{"formula": "α-CdSO4", "case": "Sb-for-Cd substitution, 1 in every 4 substituted", "xc": "DFT (PBE)", "a [Å]": 6.787, "lattice constant b [Å]": 4.941, "lattice parameter c [Å]": 4.925, "average distance from the dopant site to its 6 nearest neighbors [Å]": 2.527, "relative change in volume per atom [%]": 5.597}
{"formula": "Ru2RhNiAl4", "sg": "R-3m", "xc": "DFT (PBE)", "a [Å]": 4.205, "lattice parameter c [Å]": 20.59}
{"formula": "GaAlO3", "sg": "R-3", "case": "Sn-for-Ga substitution, 1 in every 8 substituted", "xc": "DFT (PBEsol)", "a [Å]": 4.937, "lattice parameter c [Å]": 13.37, "average distance from the dopant site to its 6 nearest neighbors [Å]": 2.172, "relative change in volume per atom [%]": 2.934}
{"formula": "Hf3ZrTi2N6", "sg": "Pm", "case": "C substituting for N (site 6 of 6), 1 in 12", "xc": "DFT (PBE)", "a [Å]": 5.482, "lattice constant b [Å]": 3.168, "lattice parameter c [Å]": 7.733, "average distance from the dopant site to its 6 nearest neighbors [Å]": 2.197, "relative change in volume per atom [%]": 0.581}
{"formula": "BN", "sg": "P-6m2", "case": "C substituting for N (site 2 of 2), 12.5% C", "xc": "rev-vdW-DF2", "a [Å]": 2.535, "lattice parameter c [Å]": 6.448, "average distance from the dopant site to its 3 nearest neighbors [Å]": 1.497, "relative change in volume per atom [%]": 1.575}
{"formula": "21R-SiC", "case": "N-for-C substitution (site 6 of 7), with 14.3% nitrogen", "xc": "DFT (PBEsol)", "a [Å]": 3.078, "lattice parameter c [Å]": 52.33, "average distance from the dopant site to its 4 nearest neighbors [Å]": 1.871, "relative change in volume per atom [%]": -1.030}
{"formula": "cubic Mg2Si", "xc": "DFT (PBEsol)", "a [Å]": 6.324, "measured": "a = 6.351 Å"}
{"formula": "PbSnSTe", "sg": "R3m", "xc": "DFT (r2SCAN)", "a [Å]": 4.363, "lattice parameter c [Å]": 21.65}
{"formula": "Hf3P2S3", "sg": "P-62m", "xc": "DFT (PBE)", "a [Å]": 7.113, "lattice parameter c [Å]": 3.566, "theoretical density [g/cm3]": 7.372, "⟨d_NN⟩ [Å]": 2.569, "average bond length from S to its 3 closest atoms [Å]": 2.492}
{"formula": "RbLiF2", "sg": "C2/c", "xc": "DFT (PBEsol)", "a [Å]": 5.788, "lattice constant b [Å]": 11.10, "lattice parameter c [Å]": 7.783, "theoretical density [g/cm3]": 3.487, "⟨d_NN⟩ [Å]": 2.075, "conventional unit-cell parameter β [°]": 96.44, "measured": "a = 5.83, b = 11.16, c = 7.86 Å (diffraction, on the paper's own axes)"}
{"formula": "Ge5SiN8", "sg": "F-43m", "xc": "DFT (PBE)", "a [Å]": 8.225}
{"formula": "HfW", "sg": "Pm-3m", "xc": "DFT (PBEsol)", "a [Å]": 3.300, "theoretical density [g/cm3]": 16.74, "⟨d_NN⟩ [Å]": 2.858, "separation of the closest pair of atoms [Å]": 2.858}
{"formula": "YGaN2", "sg": "P-4m2", "case": "Ca-for-Y substitution, 1 in every 8 substituted", "xc": "DFT (PBEsol)", "a [Å]": 3.447, "lattice parameter c [Å]": 4.854, "average distance from the dopant site to its 4 nearest neighbors [Å]": 2.283, "relative change in volume per atom [%]": -0.109}
{"formula": "NaMg4LaBi4", "sg": "P2/m", "xc": "DFT (PBEsol)", "a [Å]": 7.651, "lattice constant b [Å]": 4.767, "lattice parameter c [Å]": 8.244, "conventional unit-cell parameter β [°]": 90.23}
{"formula": "IrO2", "sg": "P42/mnm", "xc": "DFT (PBEsol)", "a [Å]": 4.485, "lattice parameter c [Å]": 3.165, "theoretical density [g/cm3]": 11.70, "⟨d_NN⟩ [Å]": 1.959, "separation of the closest pair of atoms [Å]": 1.959, "measured": "a = 4.49, c = 3.14 Å (rutile), density 11.7 g/cm³"}
{"formula": "HfTiSi2", "sg": "Pmn21", "case": "Zr-for-Hf substitution, with 12.5% zirconium", "xc": "DFT (r2SCAN)", "a [Å]": 3.700, "lattice constant b [Å]": 6.695, "lattice parameter c [Å]": 5.133, "average distance from the dopant site to its 7 nearest neighbors [Å]": 2.750, "relative change in volume per atom [%]": 0.302}